DFT results

r2SCAN run on VTcO₃ (R3c) finished: largest atomic moment = 1.42 μB, magnetisation = 0.00 T, size of the spin polarisation at Fermi level = 100 %
r2SCAN run on Nb₅Co₃ (Cmmm) finished: formation energy = 0.0 eV per atom
r2SCAN+rVV10 run on CrRuTe₃ (P6̄m2) finished: volume = 24 Å³ per atom
r2SCAN+rVV10 run on LaCuSiTe₄ (Cmm2) finished: formation energy = -0.7 eV per atom
r2SCAN run on KNaNpO₃ (Pmma) finished: largest atomic moment = 2.26 μB, magnetisation = 0.00 T, size of the spin polarisation at Fermi level = 0.00 %, lead of parallel spins over the best other order = -24 meV per magnetic atom
r2SCAN run on VO(AsO₄) (Pnma) finished: volume = 13 Å³ per atom [expt.: VO(AsO4) (P21/c): volume = 11.92 Å³/atom (298 K, diffraction)]
r2SCAN+rVV10 run on AuSb₂ (Pnnm), NM calculation finished: formation energy = 0.0 eV per atom [expt.: AuSb2 (Pa-3): formation enthalpy = -4.65 kcal/mol (298 K)]
r2SCAN+U run on CrNbF6 (I4/mmm) finished: formation energy = -3.0 eV per atom
r2SCAN run on Fe2CoPt (P4/mmm), (103) surface finished: surface energy = 2.2 J/m²
r2SCAN+rVV10 run on CuHfSnO₅ (P1) finished: density = 7.83 g/cm³, energy above competing phases = 46 meV/atom, cohesive energy = 5.90 eV/atom
r2SCAN run on hexagonal YFeO₃ (P6₃cm) finished: bulk modulus = 168 GPa
r2SCAN+rVV10 run on Re(NH₃)₂O(OH)₂·2H₂O (P1̄) finished: bulk modulus = 40 GPa